Compound	Space group	Method	Enthalpy of formation [eV per atom]	lab value
monoclinic antimonic oxide	C2/c, No. 15	DFT (r2SCAN)	-1.43	formation enthalpy -230 kcal/mol (291 K)
tetragonal Nb5Ga3	I4/mcm, No. 140	MACE-MPA-0 (a learned potential that was trained on PBE), at its own relaxed structure and not DFT's	-0.36	formation enthalpy -212 kJ/mol (powder, high-temperature direct synthesis calorimetry)
calcite-type nickelous carbonate	-	DFT (r2SCAN)	-1.41	formation enthalpy -713.5 kJ/mol (powder, 298.15 K, thermodynamic analysis of solubility measurements)
SrMn2As2	P-3m1	hybrid DFT (HSE06)	-0.95	-